Computed values

PBE+D3(BJ) run on 3R-WS2, -2.25% equibiaxial strain in (0001) finished: lowest optical-branch frequency at the BZ center (negative for an imaginary mode) = 300.0 cm-1, average ε∞ = 11.57, mean long-wavelength refractive index = 3.401, optical anisotropy Δn (ne − no) = -1.073; vs expt.: WS2 (P63/mmc): size of the birefringence = 1.31 (roughly, optically negative, for light of 1,550 nm, by spectroscopic ellipsometry, on exfoliated multilayer flakes); unstrained WS2 (3R, R3m): electronic permittivity = 6.8 (along c, 77 K, derived from reflectance at 0.83 um, liquid-nitrogen temperature); unstrained WS2 (P63/mmc): refractive index = 3.75 (at 1550 nm, in the basal plane, spectroscopic ellipsometry)
PBE run on rhombohedral AlGaO3 (R-3) finished: E_f = -2.38 eV atom⁻¹
PBEsol run on hexagonal ZrTiCrC (P-6m2) finished: net magnetization = 0.55 Bohr magnetons per atom
PW91 run on trigonal ordered PbS0.125Se0.5Te0.375 (P3m1) finished: average electron effective mass = 0.54 mₑ
PBEsol run on SnSi2Ge3 (Imm2) (remark: without LO-TO splitting) finished: highest optical phonon frequency at Γ = 397 cm-1
vdW-DF-cx run on trigonal MgGe2SiO5 (P3m1) finished: computed VBM–CBM gap = 0.17 eV
GW (G0W0@PBE) run on rutile TiO2 finished: computed VBM–CBM gap = 3.22 eV; vs expt.: band gap = 3.1 eV (rutile, nominal reported gap)
WC run on Mg3NH3 (Pm-3m) finished: average electron effective mass = 0.45 mₑ
PBEsol run on tetragonal ZrAgGe (I4/mmm), under uniaxial strain of -0.5% in the [110] direction finished: unit-cell edge length a = 3.866 Å, cell length c = 14.32 Å, density = 8.430 g cm⁻³, average nearest-neighbor distance = 2.717 Å, shortest Ge–neighbor distance in the first coordination shell = 2.712 Å, largest Ge–ligand distance in the first coordination shell = 2.786 Å
r2SCAN run on marcasite-type RuAs2 (Pnnm), at p = 8 GPa finished: V/N = 16.1 Å3/atom; vs expt.: RuAs2 (Pnnm) at ambient pressure: volume = 16.61 Å³/atom (diffraction)
SevenNet-l3i5 (machine-learned potential) run on cubic perovskite CaHfO3, at p = 6 GPa finished: V/N = 13.4 Å3/atom
PBEsol run on tetragonal TiCuAl (I4mm) finished: ⟨ρλ⟩ (orientational average) = 12.49 10⁻¹⁶ Ω m², ρ0λ within the basal plane = 13.49 10⁻¹⁶ Ω m², ρ0 × λ (∥ c) = 10.87 10⁻¹⁶ Ω m², Poisson's ratio (Hill) = 0.281, longitudinal sound velocity vl (polycrystalline) = 6.410 km s⁻¹, polycrystalline transverse sound velocity = 3.535 km s⁻¹
LDA run on trigonal ordered Sn0.25Ge0.75 (P-3m1), -0.8% equibiaxial strain in (0001) finished: elastic strain energy = 1.536 meV/atom, average in-plane normal stress (+ tensile, − compressive) = -1.274 GPa
r2SCAN run on monoclinic TlVSi2O6 (C2/c) finished: net magnetization = 0.20 Bohr magnetons per atom
PBEsol run on PtSe2, freestanding sheet, lattice fixed to that of PtS2 finished: ionisation energy = 5.28 eV
LDA run on rhombohedral AlH3 (R-3c), -2.4% (0001) biaxial strain, out-of-plane dimension fixed finished: average electron effective mass = 0.32 mₑ
PBE run on cubic AlP, -3% equibiaxial strain in (110) finished: elastic strain energy = 20.70 meV/atom, average in-plane normal stress (+ tensile, − compressive) = -5.324 GPa
PET-MAD-S 1.6 (machine-learned potential) run on tetragonal ordered AlSb0.5As0.25P0.25 (P-42m) (remark: without LO-TO splitting) finished: highest optical phonon frequency at Γ = 371 cm-1
r2SCAN run on orthorhombic TaSi4CGe4 (Imm2) finished: computed VBM–CBM gap = 0.00 eV
vdW-DF run on TiVO4 (Imm2) finished: V/N = 11.7 Å3/atom
PBE run on rhombohedral ordered Cd0.5Zn0.5Te (R3m), +2% (0001) biaxial strain, out-of-plane dimension fixed (remark: without LO-TO splitting) finished: highest optical phonon frequency at Γ = 157 cm-1
PBEsol run on trigonal HfNb2CN2 (P-3m1) finished: E_f = -1.30 eV atom⁻¹
PBEsol run on GeSSe, sheet, on the lattice of SnSSe finished: average nearest-neighbor distance = 2.541 Å, vertical height h between the lowest and highest atoms = 2.758 Å, mean bond length between the Ge site and its 6 nearest neighbours = 2.553 Å
PBEsol run on trigonal HfSiC2 (P3m1), under uniaxial strain of -2% in the [0001] direction finished: average electron effective mass = 0.31 mₑ